Computed values

| Formula | Symmetry | Case | Functional | Remark | Highest zone-center phonon [cm⁻¹] | expt. |
|---|---|---|---|---|---|---|
| ScMgBiSb | P4/nmm | - | PET-OMat-S (machine-learned potential) | without LO-TO splitting | 242 | - |
| InGaTe$_{2}$ | P$\bar{3}$m1 | - | PBE+D3(BJ) | without LO-TO splitting | 244 | - |
| Sc$_{2}$YN$_{3}$ | P$\bar{3}$m1 | - | r²SCAN | without LO-TO splitting | 634 | - |
| WC-type NbN | P-6m2 | +1% biaxial strain in the (0001) plane | GGA-PBE | without LO-TO splitting | 509 | - |
| MnCuGa2 | P4/mmm | - | PET-OMat-S (machine-learned potential) | without LO-TO splitting | 236 | - |
| ε-TiH$_{2}$ | - | (001) in-plane biaxial strain of -1.6% | PET-OMAD-S (machine-learned potential) | without LO-TO splitting | 1331 | - |
| HgP$_{4}$ | P2$_{1}$/c | - | LDA | without LO-TO splitting | 465 | - |
| Ta2NbC3 | P-3m1 | - | MACE-MPA-0 (machine-learned potential) | without LO-TO splitting | 627 | - |
| SiGe | Pmma | at 6 gigapascals | GFN1-xTB (tight binding) | without LO-TO splitting | 490 | Si0.5Ge0.5 (diamond-type random alloy, Fd-3m): highest zone-centre phonon = 490 cm⁻¹ (film, 300 K, Raman scattering) |
| B1 NaH | - | - | GGA-PBE | without LO-TO splitting | 504 | highest zone-centre phonon = 500.3 cm⁻¹ (powder, zone-centre TO phonon) |
| 2H-SiC | - | +2.4% (10$\bar{1}$0) biaxial strain, out-of-plane dimension fixed | GFN1-xTB (tight binding) | without LO-TO splitting | 655 | unstrained SiC (3C (zinc blende), F-43m): highest zone-centre phonon = 797.5 cm⁻¹ (292 K, FTIR reflectance) |
| SnSiO4 | Pmma | - | SevenNet-l3i5 (machine-learned potential) | without LO-TO splitting | 1097 | - |
| beta-PbO2 | P42/mnm | -1% uniaxial strain along [001] | GGA-PBE | without LO-TO splitting | 582 | unstrained PbO2 (P42/mnm): highest zone-centre phonon = 653 cm⁻¹ (Raman) |
| L10 TiGa | P4/mmm | under uniaxial strain of -2.4% in the [001] direction | GGA-PBEsol | without LO-TO splitting | 281 | - |
| tausonite (SrTiO$_{3}$) | - | - | GGA-PBEsol | without LO-TO splitting | 533 | highest zone-centre phonon = 546.1 cm⁻¹ (cubic perovskite, single crystal, 300 K, FTIR reflectivity) |
| Mo$_{6}$PtAl | Pm$\bar{3}$ | - | GGA-PBEsol | without LO-TO splitting | 338 | - |
| Li$_{2}$TaPO$_{6}$ | R3 | - | GGA-PBE | without LO-TO splitting | 902 | - |
| α-quartz SiO$_{2}$ | P3$_{2}$21 | - | non-SCC DFTB (tight binding) | without LO-TO splitting | 1178 | highest zone-centre phonon = 1157 cm⁻¹ (1.5 K, infrared reflectivity fit) |
| WHfCN | P4/mmm | - | optB88-vdW | without LO-TO splitting | 582 | - |
| Al2AsP | P3m1 | - | SevenNet-0 (machine-learned potential) | without LO-TO splitting | 379 | - |
| NiAl$_{2}$ | Fm$\bar{3}$m | with the lattice vectors of RhAl$_{2}$ | GGA-PBEsol | without LO-TO splitting | 264 | - |
| Al$_{4}$SbPAs$_{2}$ | Pm | - | GGA-PBEsol | without LO-TO splitting | 402 | - |
| LiScO$_{2}$ | P6$_{3}$/mmc | - | r²SCAN | without LO-TO splitting | 933 | - |
| hexagonal close-packed Os | - | - | SevenNet-l3i5 (machine-learned potential) | without LO-TO splitting | 193 | - |
| Mg2HgPAs | P3m1 | - | PET-OMAD-S (machine-learned potential) | without LO-TO splitting | 284 | - |
| MgGeP2 | Pna21 | - | GGA-PBE | without LO-TO splitting | 373 | - |
| WTeSe | - | ultrathin sheet, ε$_{biax}$ = +2.25% in plane | GGA-PBEsol | without LO-TO splitting | 279 | - |
| In$_{2}$SeS | P6$_{3}$mc | at 1 gigapascals | PBE+D3(BJ) | without LO-TO splitting | 276 | - |
| 2H delafossite CuAlO$_{2}$ | - | (0001) in-plane biaxial strain of -3.6% | GGA-PBE | without LO-TO splitting | 859 | unstrained CuAlO2 (delafossite, R-3m): highest zone-centre phonon = 767 cm⁻¹ (powder, Raman spectroscopy) |
| FeCl2 | P42/mnm | - | AM05 | not the ground state; without LO-TO splitting | 300 | - |
| ZrGeSi$_{2}$O$_{8}$ | P3m1 | - | rigid-ion Morse (force field) | without LO-TO splitting | 1161 | - |
| NaLiC2 | Imm2 | +3% biaxial strain in the (010) plane | GGA-PBE | without LO-TO splitting | 1875 | - |